Relaxed structures from a DFT study of Au on Ta's site in Ta3N5 (Cmcm)

They can include metastable forms and reference structures, such as a clean host or a free molecule. Learned potentials proposed many of the starting structures, and made any amorphous part.

A periodic cell (AuN50Ta29, charge -2), relaxed in r2SCAN with forces of up to 0.20 eV/Å left:
80
Lattice="0 -10.2616 0 0 0 10.2984 -9.6807 -5.1308 0" pbc="T T T"
Ta -3.85 -11.605 0.602
Ta -9.677 -6.547 0.58
Ta -5.821 -6.476 0.604
N -5.76 -12.229 0.677
Ta -7.734 -11.666 0.679
N -7.743 -7.119 0.747
N -3.92 -7.104 0.668
Ta -1.936 -6.538 0.678
N -1.933 -1.98 0.751
N 0 -7.148 0.856
N -9.671 -14.977 1.145
N -7.738 -9.776 1.222
N -3.863 -9.758 1.22
N -5.821 -4.627 1.219
N -1.945 -4.643 1.22
N -7.48 -12.41 2.573
Au -0.005 -8.503 2.571
Ta -7.755 -8.245 2.57
Ta -3.932 -8.194 2.573
N -5.832 -7.499 2.573
N -2.216 -7.264 2.572
Ta -5.76 -3.061 2.572
Ta -1.939 -3.117 2.571
N 0 -2.466 2.571
N -3.847 -2.378 2.571
N -7.718 -9.775 3.922
N -3.859 -9.758 3.926
N -5.819 -4.626 3.926
N -1.954 -4.643 3.927
N -9.67 -14.977 3.996
N -0.002 -7.148 4.292
N -7.745 -7.119 4.395
N -1.934 -1.981 4.391
N -5.76 -12.231 4.467
Ta -7.736 -11.663 4.468
Ta -3.851 -11.603 4.548
N -3.922 -7.107 4.476
Ta -5.825 -6.473 4.545
Ta -1.939 -6.535 4.468
Ta 0.001 -1.413 4.567
Ta -7.74 -8.924 5.761
Ta -3.873 -8.871 5.769
Ta 0 -8.903 5.763
Ta -1.941 -3.794 5.764
Ta -5.808 -3.742 5.769
N -7.747 -13.415 5.898
N -9.677 -8.317 5.916
N -5.819 -8.313 5.939
N -1.927 -8.283 5.899
N -3.857 -3.18 5.935
N -7.778 -10.754 6.373
N -3.847 -10.738 6.381
N -5.833 -5.606 6.381
N -1.915 -5.621 6.375
N -0.002 -0.495 6.391
N -9.677 -12.964 7.719
N -5.808 -12.941 7.721
Ta -7.741 -12.267 7.722
Ta -3.841 -12.284 7.725
N -7.748 -7.827 7.723
N -3.866 -7.813 7.723
Ta -9.668 -7.165 7.721
Ta -5.816 -7.154 7.725
Ta -1.914 -7.137 7.723
N -1.926 -2.693 7.722
N -7.757 -10.754 9.067
N -3.841 -10.736 9.062
N -9.678 -5.625 9.051
N -5.83 -5.605 9.062
N -1.917 -5.621 9.066
N -7.748 -13.414 9.546
N -9.679 -8.317 9.53
N -5.82 -8.313 9.51
N -1.928 -8.281 9.547
N -3.858 -3.182 9.513
Ta -7.744 -8.924 9.679
Ta -3.876 -8.87 9.672
Ta -0.001 -8.905 9.676
Ta -1.943 -3.795 9.681
Ta -5.811 -3.741 9.675

A periodic cell (AuN50Ta29), relaxed in r2SCAN with forces of up to 0.21 eV/Å left:
80
Lattice="0 -10.2616 0 0 0 10.2984 -9.6807 -5.1308 0" pbc="T T T"
Ta -7.713 -11.642 0.647
Ta -3.857 -11.64 0.618
Ta -9.673 -6.496 0.636
Ta -5.803 -6.507 0.621
Ta -1.949 -6.512 0.647
N -5.788 -12.233 0.765
N -7.739 -7.109 0.765
N -3.881 -7.104 0.766
N -1.928 -1.97 0.766
N -9.674 -12.192 0.868
N -9.673 -14.889 1.168
N -7.71 -9.778 1.237
N -3.887 -9.789 1.224
N -5.788 -4.657 1.223
N -1.962 -4.644 1.234
N -7.661 -12.699 2.582
Ta -3.916 -8.3 2.584
Au -0.003 -8.296 2.581
Ta -7.745 -8.246 2.58
N -5.815 -7.557 2.583
N -2.017 -7.551 2.58
N -9.677 -7.548 2.582
Ta -5.776 -3.163 2.582
Ta -1.944 -3.115 2.581
N -3.857 -2.423 2.58
N -7.686 -9.778 3.929
N -3.882 -9.79 3.944
N -5.788 -4.657 3.942
N -1.975 -4.643 3.93
N -9.668 -14.888 3.994
N -9.677 -12.191 4.3
N -5.79 -12.238 4.399
N -7.742 -7.11 4.399
N -3.884 -7.107 4.399
N -1.93 -1.971 4.394
Ta -7.718 -11.64 4.519
Ta -3.861 -11.641 4.549
Ta -9.677 -6.492 4.533
Ta -5.808 -6.505 4.547
Ta -1.95 -6.508 4.516
Ta -9.676 -14.041 5.805
Ta -7.738 -8.893 5.763
Ta -3.861 -8.888 5.784
Ta -5.809 -3.76 5.785
Ta -1.93 -3.767 5.767
N -7.739 -13.412 5.917
N -9.673 -8.276 5.908
N -5.801 -8.299 5.928
N -1.925 -8.276 5.914
N -3.864 -3.166 5.926
N -7.785 -10.747 6.368
N -3.85 -10.743 6.386
N -5.818 -5.614 6.387
N -1.894 -5.615 6.371
N 0.001 -0.483 6.395
N -9.672 -12.945 7.728
N -5.801 -12.949 7.733
Ta -7.733 -12.264 7.73
Ta -3.844 -12.279 7.732
N -7.738 -7.838 7.734
N -3.861 -7.82 7.733
Ta -9.663 -7.162 7.734
Ta -5.8 -7.151 7.735
Ta -1.914 -7.135 7.733
N -1.923 -2.705 7.732
N -7.765 -10.747 9.09
N -3.84 -10.742 9.074
N -9.671 -5.612 9.07
N -5.817 -5.612 9.077
N -1.9 -5.613 9.087
N -7.74 -13.409 9.549
N -5.8 -8.3 9.543
N -3.864 -3.166 9.541
N -9.672 -8.279 9.559
N -1.926 -8.274 9.552
Ta -9.676 -14.037 9.655
Ta -7.741 -8.895 9.697
Ta -3.863 -8.89 9.679
Ta -5.81 -3.757 9.678
Ta -1.931 -3.765 9.696

A periodic cell (AuN50Ta29, charge -4), relaxed in r2SCAN with forces of up to 0.16 eV/Å left:
80
Lattice="0 -10.2616 0 0 0 10.2984 -9.6807 -5.1308 0" pbc="T T T"
N -9.652 -12.064 0.499
Ta -3.849 -11.614 0.606
Ta -9.652 -6.521 0.567
Ta -5.792 -6.495 0.589
Ta -1.854 -6.541 0.628
N -5.753 -12.261 0.706
Ta -7.772 -11.675 0.698
N -7.716 -7.118 0.744
N -3.897 -7.141 0.679
N -1.917 -1.934 0.745
N -9.539 -14.973 1.14
N -7.739 -9.775 1.222
N -3.903 -9.766 1.221
N -5.796 -4.65 1.22
N -1.917 -4.615 1.207
Au -1.053 -8.762 2.448
Ta -5.795 -13.326 2.563
N -7.603 -12.503 2.565
Ta -7.765 -8.239 2.565
Ta -3.916 -8.161 2.572
N -9.67 -7.565 2.563
N -5.808 -7.54 2.566
N -2.187 -7.048 2.59
Ta -1.925 -3.117 2.567
N -3.844 -2.405 2.563
N -7.744 -9.771 3.909
N -3.88 -9.761 3.911
N -5.794 -4.644 3.912
N -1.917 -4.61 3.939
N -0.004 -9.823 4.002
N -5.759 -12.254 4.417
Ta -7.788 -11.68 4.423
N -7.723 -7.1 4.373
N -1.924 -1.939 4.389
Ta -3.853 -11.611 4.531
N -3.907 -7.132 4.46
Ta -5.802 -6.486 4.547
Ta -1.863 -6.517 4.54
N -9.67 -12.082 4.603
Ta -9.662 -6.505 4.562
Ta -9.656 -14.027 5.701
Ta -5.792 -3.742 5.748
Ta -7.731 -8.944 5.755
Ta -3.873 -8.872 5.761
Ta -1.93 -3.777 5.766
N -7.713 -13.424 5.889
N -9.663 -8.327 5.911
N -5.814 -8.303 5.923
N -1.929 -8.298 5.924
N -3.848 -3.159 5.915
N -7.645 -10.745 6.379
N -3.868 -10.74 6.368
N -9.605 -5.613 6.412
N -5.799 -5.607 6.374
N -2.017 -5.586 6.408
N -5.779 -12.983 7.713
N -9.654 -12.874 7.717
Ta -7.717 -12.261 7.713
Ta -3.836 -12.283 7.717
N -7.726 -7.83 7.717
N -3.874 -7.843 7.716
Ta -9.644 -7.155 7.708
Ta -5.801 -7.158 7.716
Ta -1.898 -7.146 7.727
N -1.919 -2.66 7.716
N -9.647 -5.62 9.018
N -2.008 -5.598 9.041
N -7.624 -10.748 9.052
N -3.852 -10.745 9.058
N -5.792 -5.612 9.058
N -7.712 -13.436 9.528
N -9.662 -8.33 9.519
N -5.808 -8.306 9.507
N -1.925 -8.31 9.507
N -3.845 -3.166 9.517
Ta -9.649 -14.037 9.73
Ta -7.728 -8.941 9.672
Ta -3.875 -8.882 9.667
Ta -1.933 -3.788 9.678
Ta -5.795 -3.746 9.68

A periodic cell (AuN50Ta29, charge -3, atomic moments summing to 0.8 μB), relaxed in r2SCAN with forces of up to 0.13 eV/Å left:
80
Lattice="0 -10.2616 0 0 0 10.2984 -9.6807 -5.1308 0" pbc="T T T"
Ta -3.855 -11.613 0.607
N 0 -6.994 0.559
Ta -9.649 -6.545 0.563
Ta -5.795 -6.488 0.594
Ta -1.878 -6.501 0.612
N -5.764 -12.249 0.705
Ta -7.771 -11.679 0.702
N -7.715 -7.127 0.745
N -3.895 -7.123 0.687
N -1.919 -1.942 0.746
N -9.518 -14.979 1.126
N -7.749 -9.782 1.222
N -3.883 -9.763 1.224
N -5.801 -4.643 1.218
N -1.918 -4.616 1.205
Au -0.85 -8.734 2.468
Ta -5.805 -13.326 2.567
N -7.611 -12.508 2.567
Ta -7.759 -8.243 2.566
Ta -3.922 -8.182 2.575
N -9.673 -7.564 2.563
N -5.809 -7.538 2.566
N -2.161 -7.166 2.582
Ta -1.934 -3.107 2.57
N -3.851 -2.401 2.563
N -7.745 -9.774 3.91
N -3.872 -9.762 3.914
N -5.8 -4.639 3.914
N -1.929 -4.617 3.929
N -0.021 -9.82 3.995
N -5.765 -12.247 4.422
Ta -7.787 -11.678 4.431
N -7.726 -7.103 4.371
N -1.927 -1.949 4.385
Ta -3.861 -11.613 4.533
N -3.904 -7.123 4.454
Ta -5.804 -6.481 4.543
Ta -1.879 -6.501 4.536
N -0.001 -6.98 4.589
Ta -9.667 -6.524 4.559
Ta -9.659 -14.007 5.729
Ta -7.728 -8.939 5.753
Ta -3.875 -8.87 5.759
Ta -1.936 -3.771 5.765
Ta -5.796 -3.741 5.752
N -7.717 -13.423 5.895
N -9.666 -8.31 5.904
N -5.813 -8.303 5.923
N -1.933 -8.292 5.923
N -3.85 -3.157 5.916
N -7.668 -10.744 6.376
N -3.863 -10.736 6.368
N -9.6 -5.609 6.392
N -5.802 -5.607 6.373
N -2 -5.587 6.4
N -5.782 -12.968 7.714
N -9.66 -12.897 7.714
Ta -7.715 -12.256 7.712
Ta -3.839 -12.273 7.717
N -7.729 -7.831 7.716
N -3.872 -7.834 7.719
Ta -5.802 -7.154 7.717
Ta -9.638 -7.149 7.707
Ta -1.91 -7.145 7.722
N -1.917 -2.666 7.715
N -9.642 -5.619 9.024
N -1.998 -5.592 9.039
N -7.663 -10.752 9.059
N -3.849 -10.739 9.062
N -5.798 -5.61 9.059
N -7.715 -13.427 9.524
N -9.663 -8.319 9.518
N -5.808 -8.31 9.509
N -1.925 -8.303 9.514
N -3.849 -3.16 9.517
Ta -9.646 -14.025 9.694
Ta -7.726 -8.939 9.674
Ta -3.873 -8.875 9.672
Ta -1.937 -3.771 9.665
Ta -5.798 -3.744 9.676

A periodic cell (AuN50Ta29, charge -1, atomic moments summing to 0.8 μB), relaxed in r2SCAN with forces of up to 0.25 eV/Å left:
80
Lattice="0 -10.2616 0 0 0 10.2984 -9.6807 -5.1308 0" pbc="T T T"
Ta -3.856 -11.618 0.605
Ta -9.679 -6.519 0.597
Ta -5.818 -6.484 0.607
N -5.78 -12.23 0.717
Ta -7.733 -11.656 0.656
N -3.906 -7.102 0.714
Ta -1.944 -6.526 0.656
N -7.745 -7.111 0.754
N -1.935 -1.97 0.755
N -0.002 -7.119 0.851
N -9.675 -14.936 1.147
N -7.73 -9.778 1.224
N -3.88 -9.771 1.219
N -5.806 -4.638 1.219
N -1.956 -4.644 1.222
N -7.581 -12.534 2.573
Au -0.01 -8.432 2.573
Ta -7.757 -8.245 2.57
Ta -3.932 -8.242 2.574
N -5.827 -7.53 2.572
N -2.117 -7.386 2.572
Ta -5.769 -3.107 2.573
Ta -1.945 -3.115 2.571
N -0.005 -2.452 2.571
N -3.858 -2.401 2.571
N -7.703 -9.777 3.921
N -3.875 -9.772 3.927
N -5.808 -4.639 3.928
N -1.969 -4.643 3.922
N -9.675 -14.937 3.996
N -0.004 -7.118 4.297
N -5.779 -12.231 4.425
N -7.747 -7.111 4.387
N -3.907 -7.104 4.43
N -1.936 -1.973 4.386
Ta -7.734 -11.653 4.491
Ta -3.857 -11.617 4.543
Ta -5.822 -6.485 4.541
Ta -1.946 -6.521 4.492
Ta -0.002 -1.389 4.551
Ta -9.678 -14.035 5.788
Ta -7.739 -8.911 5.755
Ta -3.87 -8.877 5.771
Ta -1.937 -3.782 5.757
Ta -5.807 -3.747 5.771
N -7.742 -13.413 5.902
N -9.675 -8.301 5.907
N -5.811 -8.304 5.926
N -1.929 -8.276 5.902
N -3.86 -3.172 5.924
N -7.786 -10.748 6.37
N -3.851 -10.738 6.378
N -5.824 -5.608 6.377
N -1.902 -5.615 6.373
N 0 -0.491 6.39
N -9.673 -12.954 7.721
N -5.801 -12.945 7.722
Ta -7.735 -12.267 7.721
Ta -3.838 -12.281 7.724
N -7.74 -7.831 7.722
N -3.864 -7.817 7.723
Ta -9.664 -7.168 7.722
Ta -5.809 -7.152 7.724
Ta -1.916 -7.136 7.723
N -1.922 -2.696 7.722
N -7.762 -10.749 9.07
N -3.842 -10.738 9.064
N -9.676 -5.623 9.052
N -5.825 -5.608 9.065
N -1.912 -5.614 9.069
N -7.745 -13.412 9.542
N -9.676 -8.301 9.539
N -5.811 -8.305 9.523
N -1.928 -8.276 9.544
N -3.863 -3.173 9.523
Ta -9.68 -14.039 9.653
Ta -7.742 -8.91 9.684
Ta -3.872 -8.878 9.671
Ta -1.939 -3.78 9.686
Ta -5.811 -3.746 9.672

A periodic cell (AuN50Ta29, charge -2), relaxed in r2SCAN:
80
Lattice="0 -10.2616 0 0 0 10.2984 -9.6807 -5.1308 0" pbc="T T T"
Ta -7.73 -11.626 0.632
Ta -3.856 -11.635 0.629
Ta -5.804 -6.502 0.633
Ta -1.918 -6.528 0.608
Ta -0.005 -1.384 0.649
N -9.667 -12.248 0.777
N -5.797 -12.215 0.753
N -7.747 -7.095 0.757
N -3.871 -7.107 0.751
N -1.936 -1.993 0.761
N -7.76 -9.77 1.239
N -3.885 -9.78 1.226
N -1.949 -4.691 1.236
N -5.798 -4.648 1.233
N -0.018 -9.803 1.282
N -3.864 -2.435 2.546
Ta -9.668 -13.349 2.629
N -7.704 -12.66 2.558
Ta -7.763 -8.221 2.6
Ta -3.888 -8.236 2.58
N -1.949 -7.622 2.575
N -5.826 -7.531 2.568
Ta -5.793 -3.1 2.579
Ta -1.952 -3.145 2.583
N -0.011 -2.456 2.58
N -3.874 -9.764 3.92
N -7.666 -9.716 3.942
N -2.007 -4.664 3.936
N -5.79 -4.63 3.927
N -9.438 -14.901 3.966
N -9.663 -12.039 4.211
N -5.773 -12.198 4.348
N -1.957 -1.984 4.345
N -7.765 -7.058 4.406
N -3.904 -7.085 4.357
Ta -7.748 -11.604 4.49
Ta -3.856 -11.6 4.55
Ta -1.9 -6.575 4.567
Ta -5.828 -6.488 4.552
Ta -0.039 -1.322 4.575
Ta -1.938 -3.802 5.734
Ta -5.78 -3.73 5.745
N -7.634 -13.196 5.85
Ta -7.747 -8.874 5.78
Ta -3.854 -8.847 5.763
N -5.804 -8.238 5.928
N -2.007 -8.193 5.888
N -0.01 -3.239 5.931
N -3.866 -3.149 5.917
Au -9.247 -14.363 6.059
N -7.719 -10.69 6.396
N -3.857 -10.732 6.377
N -5.849 -5.574 6.389
N -1.899 -5.617 6.404
N -0.513 -0.698 6.389
Ta -3.853 -12.277 7.732
Ta -7.712 -12.243 7.717
N -7.755 -7.803 7.749
Ta -1.907 -7.219 7.652
Ta -5.816 -7.141 7.737
Ta -0.061 -2.068 7.742
N -9.611 -13.045 7.762
N -5.79 -12.942 7.751
N -3.876 -7.823 7.761
N -1.97 -2.793 7.763
N -7.734 -10.73 9.08
N -3.85 -10.744 9.073
N -1.913 -5.657 9.072
N -9.635 -5.64 9.094
N -5.809 -5.607 9.08
N -5.81 -8.291 9.547
N -1.912 -8.328 9.533
N -7.725 -13.414 9.571
N -3.872 -3.167 9.562
N -0.016 -3.197 9.571
Ta -9.657 -14.047 9.706
Ta -7.753 -8.879 9.694
Ta -3.863 -8.889 9.676
Ta -5.808 -3.758 9.689
Ta -1.952 -3.81 9.678

A periodic cell (AuN50Ta29), relaxed in r2SCAN with forces of up to 0.20 eV/Å left:
80
Lattice="0 -10.2616 0 0 0 10.2984 -9.6807 -5.1308 0" pbc="T T T"
Ta -7.743 -11.624 0.614
Ta -3.87 -11.631 0.613
Ta -9.677 -6.503 0.637
Ta -5.805 -6.5 0.615
Ta -1.932 -6.493 0.615
N -0.001 -7.097 0.748
N -5.812 -12.231 0.756
N -7.744 -7.095 0.759
N -3.87 -7.099 0.755
N -1.939 -1.964 0.761
N -7.755 -9.779 1.222
N -3.87 -9.78 1.219
N -5.816 -4.647 1.222
N -1.924 -4.645 1.223
N -0.007 -9.776 1.264
N -7.757 -12.666 2.582
Ta -7.757 -8.252 2.567
Ta -3.881 -8.243 2.562
Ta -0.015 -8.239 2.573
N -5.81 -7.577 2.563
N -1.937 -7.533 2.578
Ta -5.828 -3.11 2.569
Ta -1.947 -3.117 2.567
N -3.88 -2.448 2.567
N -0.004 -2.433 2.564
N -7.774 -9.788 3.924
N -3.873 -9.793 3.91
N -0.01 -9.761 3.92
N -5.808 -4.658 3.916
N -1.909 -4.656 3.923
N -5.797 -12.236 4.381
N -7.742 -7.111 4.37
N -3.887 -7.113 4.379
N -1.935 -1.983 4.376
Ta -7.71 -11.64 4.539
Ta -3.856 -11.65 4.519
N -0.006 -7.118 4.464
Ta -5.816 -6.511 4.522
Ta -1.971 -6.502 4.543
Ta -9.674 -6.521 4.556
Ta -3.891 -8.931 5.746
Ta -7.74 -8.898 5.766
Au -0.007 -8.809 5.777
Ta -5.794 -3.796 5.763
Ta -1.933 -3.762 5.768
N -7.693 -13.432 5.906
N -9.672 -8.273 5.898
N -5.815 -8.296 5.91
N -1.991 -8.294 5.922
N -3.857 -3.166 5.904
N -3.87 -10.764 6.365
N -7.689 -10.746 6.377
N -9.666 -5.642 6.361
N -5.794 -5.631 6.367
N -1.991 -5.612 6.378
N -5.788 -12.964 7.718
N -9.674 -12.931 7.715
Ta -7.707 -12.278 7.717
Ta -3.848 -12.286 7.721
N -7.742 -7.843 7.731
N -3.882 -7.836 7.723
Ta -5.804 -7.158 7.726
Ta -9.668 -7.099 7.721
Ta -1.951 -7.148 7.723
N -1.92 -2.698 7.722
N -7.748 -10.741 9.069
N -3.863 -10.748 9.068
N -9.675 -5.597 9.091
N -5.81 -5.616 9.068
N -1.932 -5.608 9.069
N -7.743 -13.422 9.534
N -9.679 -8.27 9.544
N -5.806 -8.297 9.545
N -1.931 -8.288 9.535
N -3.867 -3.167 9.538
Ta -9.68 -14.015 9.687
Ta -7.752 -8.885 9.667
Ta -3.874 -8.893 9.671
Ta -5.81 -3.763 9.676
Ta -1.931 -3.756 9.673

A periodic cell (AuN50Ta29, charge -4), relaxed in r2SCAN with forces of up to 0.15 eV/Å left:
80
Lattice="0 -10.2616 0 0 0 10.2984 -9.6807 -5.1308 0" pbc="T T T"
Ta -7.748 -11.63 0.639
Ta -3.859 -11.638 0.64
Ta -5.804 -6.5 0.63
Ta -1.917 -6.514 0.609
Ta -0.001 -1.341 0.611
N -9.679 -12.194 0.726
N -5.8 -12.221 0.769
N -7.752 -7.078 0.764
N -3.881 -7.109 0.757
N -1.929 -1.965 0.768
N -9.66 -14.878 1.136
N -7.772 -9.768 1.244
N -3.904 -9.781 1.233
N -5.783 -4.651 1.239
N -1.944 -4.677 1.244
N -3.861 -2.432 2.547
N -7.72 -12.694 2.559
Ta -0.023 -8.264 2.637
Ta -7.782 -8.222 2.6
Ta -3.89 -8.239 2.581
N -1.959 -7.597 2.567
N -5.826 -7.54 2.573
Ta -5.807 -3.102 2.585
Ta -1.942 -3.145 2.586
N -0.015 -2.459 2.567
N -0.079 -9.827 3.711
N -3.861 -9.768 3.924
N -7.69 -9.734 3.927
N -1.997 -4.678 3.927
N -5.801 -4.637 3.936
N -9.658 -12.054 4.239
N -5.771 -12.202 4.342
N -3.892 -7.097 4.364
N -7.774 -7.046 4.398
N -1.96 -2.006 4.359
Ta -7.767 -11.629 4.533
Ta -0.059 -1.246 4.528
Ta -3.857 -11.606 4.552
Ta -1.885 -6.594 4.594
Ta -5.816 -6.496 4.55
Ta -1.93 -3.795 5.715
Ta -7.753 -8.87 5.756
Ta -3.834 -8.847 5.78
Ta -5.772 -3.734 5.772
N -7.588 -13.207 5.897
N -5.801 -8.254 5.909
N -1.982 -8.204 5.923
N -0.008 -3.311 5.946
N -3.863 -3.139 5.913
Au -8.837 -14.698 6.307
N -7.686 -10.687 6.386
N -3.87 -10.736 6.381
N -5.736 -5.606 6.386
N -1.942 -5.608 6.397
N -0.545 -0.729 6.374
Ta -3.856 -12.279 7.736
Ta -7.743 -12.229 7.725
N -7.749 -7.805 7.737
Ta -1.887 -7.184 7.659
Ta -5.805 -7.15 7.727
Ta -0.055 -2.062 7.696
N -5.76 -12.977 7.774
N -3.905 -7.865 7.761
N -1.971 -2.793 7.762
N -9.652 -12.678 7.924
N -7.645 -10.714 9.095
N -3.866 -10.745 9.077
N -9.667 -5.635 9.053
N -5.81 -5.606 9.078
N -2.013 -5.629 9.088
N -1.946 -8.334 9.532
Ta -9.671 -14.014 9.618
N -7.713 -13.409 9.564
N -5.82 -8.275 9.563
N -0.011 -3.2 9.575
N -3.866 -3.149 9.588
Ta -7.756 -8.876 9.697
Ta -3.877 -8.888 9.672
Ta -5.804 -3.753 9.682
Ta -1.948 -3.793 9.678

A periodic cell (AuN50Ta29, charge -3, atomic moments summing to 0.8 μB), relaxed in r2SCAN with forces of up to 0.12 eV/Å left:
80
Lattice="0 -10.2616 0 0 0 10.2984 -9.6807 -5.1308 0" pbc="T T T"
Ta -7.73 -11.624 0.631
Ta -3.856 -11.636 0.636
Ta -5.807 -6.499 0.634
Ta -1.928 -6.52 0.606
Ta -0.006 -1.358 0.623
N -9.673 -12.214 0.74
N -5.796 -12.217 0.76
N -7.752 -7.082 0.763
N -3.88 -7.107 0.755
N -1.931 -1.979 0.765
N -7.767 -9.767 1.243
N -3.895 -9.78 1.232
N -0.02 -9.77 1.202
N -1.949 -4.684 1.241
N -5.793 -4.648 1.237
N -3.862 -2.436 2.547
N -7.708 -12.664 2.555
Ta -7.775 -8.223 2.603
Ta -3.891 -8.233 2.581
Ta -0.003 -8.203 2.607
N -1.957 -7.596 2.567
N -5.828 -7.537 2.574
Ta -5.797 -3.099 2.581
Ta -1.945 -3.147 2.587
N -0.013 -2.458 2.571
N -9.611 -14.948 3.749
N -3.863 -9.765 3.922
N -7.686 -9.729 3.935
N -1.991 -4.677 3.931
N -5.794 -4.633 3.931
N -9.657 -12.072 4.232
N -5.77 -12.199 4.344
N -3.896 -7.091 4.364
N -7.771 -7.049 4.406
N -1.958 -1.996 4.351
Ta -7.753 -11.623 4.519
Ta -0.044 -1.278 4.545
Ta -3.853 -11.601 4.551
Ta -1.892 -6.594 4.589
Ta -5.821 -6.491 4.553
Ta -1.933 -3.799 5.721
Ta -7.751 -8.875 5.767
Ta -3.841 -8.849 5.776
Ta -5.774 -3.731 5.76
N -7.601 -13.204 5.881
N -5.804 -8.248 5.916
N -1.988 -8.206 5.91
N -0.01 -3.283 5.945
N -3.862 -3.141 5.915
Au -9.04 -14.553 6.209
N -7.7 -10.689 6.394
N -3.861 -10.736 6.38
N -5.794 -5.591 6.389
N -1.926 -5.613 6.399
N -0.522 -0.739 6.377
Ta -3.855 -12.282 7.736
Ta -7.728 -12.233 7.721
N -7.75 -7.808 7.743
Ta -1.894 -7.196 7.661
Ta -5.807 -7.148 7.731
Ta -0.057 -2.09 7.73
N -5.771 -12.963 7.768
N -3.894 -7.85 7.76
N -1.972 -2.802 7.766
N -9.64 -12.803 7.878
N -7.674 -10.717 9.087
N -3.858 -10.746 9.077
N -9.652 -5.634 9.061
N -5.809 -5.608 9.08
N -1.974 -5.64 9.08
N -1.938 -8.332 9.538
N -7.716 -13.414 9.57
N -5.817 -8.28 9.558
N -3.869 -3.157 9.581
N -0.013 -3.198 9.578
Ta -9.668 -14.019 9.654
Ta -7.75 -8.876 9.7
Ta -3.874 -8.89 9.675
Ta -5.805 -3.757 9.684
Ta -1.956 -3.8 9.681

A periodic cell (AuN50Ta29, charge -1, atomic moments summing to 0.8 μB), relaxed in r2SCAN with forces of up to 0.27 eV/Å left:
80
Lattice="0 -10.2616 0 0 0 10.2984 -9.6807 -5.1308 0" pbc="T T T"
Ta -7.735 -11.624 0.615
Ta -3.864 -11.628 0.621
Ta -9.677 -6.492 0.604
Ta -5.811 -6.498 0.622
Ta -1.938 -6.495 0.62
N -0.001 -7.081 0.73
N -5.804 -12.227 0.764
N -7.749 -7.088 0.767
N -3.878 -7.096 0.762
N -1.934 -1.959 0.77
N -7.752 -9.78 1.228
N -3.882 -9.777 1.229
N -0.008 -9.766 1.206
N -5.804 -4.645 1.229
N -1.933 -4.648 1.229
Ta -0.014 -8.238 2.543
N -7.753 -12.669 2.579
Ta -7.768 -8.261 2.572
Ta -3.887 -8.241 2.566
N -5.815 -7.576 2.567
N -1.939 -7.538 2.577
Ta -5.822 -3.108 2.572
Ta -1.938 -3.125 2.572
N -0.005 -2.474 2.553
N -3.876 -2.442 2.572
N 0 -9.858 3.708
N -7.778 -9.8 3.929
N -3.865 -9.785 3.92
N -5.817 -4.652 3.923
N -1.905 -4.668 3.929
N -5.795 -12.229 4.38
N -0.005 -7.157 4.447
N -7.746 -7.112 4.372
N -3.89 -7.1 4.375
N -1.933 -1.982 4.377
Ta -3.852 -11.642 4.524
Ta -9.674 -6.488 4.525
Ta -5.822 -6.505 4.529
Ta -7.716 -11.659 4.557
Ta -1.966 -6.523 4.562
Au -0.006 -8.878 5.694
Ta -7.747 -8.904 5.761
Ta -3.887 -8.914 5.761
Ta -5.794 -3.779 5.774
Ta -1.925 -3.77 5.761
N -7.678 -13.406 5.935
N -9.672 -8.316 5.907
N -5.817 -8.286 5.91
N -2.007 -8.267 5.947
N -3.854 -3.158 5.905
N -9.675 -5.671 6.343
N -3.868 -10.758 6.372
N -7.684 -10.743 6.386
N -5.799 -5.625 6.374
N -1.989 -5.61 6.388
N -5.775 -12.973 7.734
Ta -7.721 -12.278 7.726
Ta -3.848 -12.284 7.72
N -7.741 -7.849 7.737
N -3.897 -7.846 7.742
Ta -5.805 -7.154 7.725
Ta -9.67 -7.113 7.706
Ta -1.931 -7.147 7.736
N -1.923 -2.705 7.73
N -9.674 -12.799 7.858
N -7.716 -10.734 9.077
N -3.866 -10.746 9.073
N -9.67 -5.596 9.062
N -5.804 -5.614 9.072
N -1.961 -5.602 9.08
N -1.951 -8.296 9.549
N 0.001 -3.143 9.547
N -7.722 -13.423 9.55
Ta -0.001 -8.863 9.648
N -5.816 -8.286 9.558
N -3.86 -3.155 9.552
Ta -7.752 -8.884 9.67
Ta -3.885 -8.891 9.67
Ta -5.801 -3.762 9.675
Ta -1.934 -3.754 9.676
